DFT results

N₈TaTi₇ (Fm-3m) was studied in r²SCAN, where its G-modulus equals 198 GPa and its tensile modulus equals 488 GPa.
Within r²SCAN, BaW₃₁ (Fm-3m) is found to have a G-modulus of 147 GPa and a tensile modulus of 378 GPa.
Ni₃Zr₂ (Fdd2) was studied in r²SCAN, where its G-modulus equals 38 GPa and its tensile modulus equals 107 GPa.
Within r2SCAN+rVV10, alpha-zinc phosphide (P4₂/nmc) is found to have a G-modulus of 39 GPa and a tensile modulus of 101 GPa. In the lab, it shows a Young's modulus of 76.4 GPa (polycrystal, ultrasonic wave velocities).
Ti3VC2Sb2 (P3m1) was studied in r²SCAN, where its G-modulus equals 78 GPa and its tensile modulus equals 200 GPa.
NbNi₂Se₃ (P2₁/m) was studied in r2SCAN+rVV10, where its G-modulus equals 22 GPa and its tensile modulus equals 57 GPa.
Within r2SCAN+rVV10, BiSe₄SrY (P2/m) is found to have a G-modulus of 26 GPa and a tensile modulus of 66 GPa.
OsRhSc₂ (Fm-3m) was studied in r²SCAN, where its G-modulus equals 75 GPa and its tensile modulus equals 195 GPa.
BaMg5Sb4 (P-3m1) was studied in r2SCAN+rVV10, where its G-modulus equals 20 GPa and its tensile modulus equals 53 GPa.
BaCd₂Cl₆ (P-31m) was studied in r2SCAN+rVV10, where its G-modulus equals 9 GPa and its tensile modulus equals 26 GPa.
Y2Ir2Cu (Immm) was studied in r²SCAN, where its G-modulus equals 41 GPa and its tensile modulus equals 112 GPa.
Within r2SCAN+rVV10, palmierite-type strontium phosphate is found to have a G-modulus of 54 GPa and a tensile modulus of 138 GPa.
Ag₆GaMg₂ (P4₂/mnm) was studied in DFT-LDA, where its G-modulus equals 28 GPa and its tensile modulus equals 78 GPa.
Within r2SCAN+rVV10, GeHfTa (Pnma) is found to have a G-modulus of 102 GPa and a tensile modulus of 256 GPa.
Within r²SCAN, Li₂Mo₃S₄ (P1) is found to have a G-modulus of 38 GPa and a tensile modulus of 98 GPa.
CrGe₇Sn₂₄Te₃₂ (R3m) was studied in r2SCAN+rVV10, where its G-modulus equals 22 GPa and its tensile modulus equals 56 GPa.
Sc6GeSe5 (C2/m) was studied in r²SCAN, where its G-modulus equals 51 GPa and its tensile modulus equals 126 GPa.
Within r²SCAN, pseudowollastonite-type SrGeO3 (C2/c) is found to have a G-modulus of 38 GPa and a tensile modulus of 97 GPa.
CuAu-ordered GaSb₀.₅As₀.₅ was studied in r2SCAN+rVV10, where its G-modulus equals 40 GPa and its tensile modulus equals 99 GPa.
La₅N₈Th₃ (R-3m) was studied in r²SCAN, where its G-modulus equals 78 GPa and its tensile modulus equals 199 GPa.
Cd₂NNb₃ (P4₁32) was studied in r²SCAN, where its G-modulus equals 104 GPa and its tensile modulus equals 263 GPa.
Y5Se2S5 (C2/m) was studied in r2SCAN+rVV10, where its G-modulus equals 38 GPa and its tensile modulus equals 99 GPa.
CaCdGa (C2/m) was studied in r2SCAN+rVV10, where its G-modulus equals 35 GPa and its tensile modulus equals 85 GPa.
W2BeB (Amm2) was studied in r²SCAN, where its G-modulus equals 219 GPa and its tensile modulus equals 533 GPa.
θ-copper dialuminide was studied in GGA-PBEsol, where its G-modulus equals 44 GPa and its tensile modulus equals 116 GPa. Experiment gives it a shear modulus of 41.4 GPa (4.2 K, ultrasonic pulse-echo) and a Young's modulus of 109.9 GPa (theta phase, 4.2 K, pulse-echo-overlap ultrasound).
MoTcTi (Cmcm) was studied in r2SCAN+rVV10, where its G-modulus equals 119 GPa and its tensile modulus equals 307 GPa.
CuS₈Zr₄ (F-43m) was studied in r²SCAN, where its G-modulus equals 32 GPa and its tensile modulus equals 83 GPa.
Ti8C5 (R-3m) was studied in GGA-PBEsol, where its G-modulus equals 123 GPa and its tensile modulus equals 301 GPa.
Within r²SCAN, Co₁₅La₂Li₂ (R-3m) is found to have a G-modulus of 37 GPa and a tensile modulus of 102 GPa.
Pd₉Ti₂Tm (P4/mmm) was studied in r²SCAN, where its G-modulus equals 85 GPa and its tensile modulus equals 220 GPa.
Hf3N2 (P63mc) was studied in r2SCAN+rVV10, where its G-modulus equals 122 GPa and its tensile modulus equals 309 GPa.
Within r²SCAN, V2C (P-3m1) is found to have a G-modulus of 102 GPa and a tensile modulus of 267 GPa.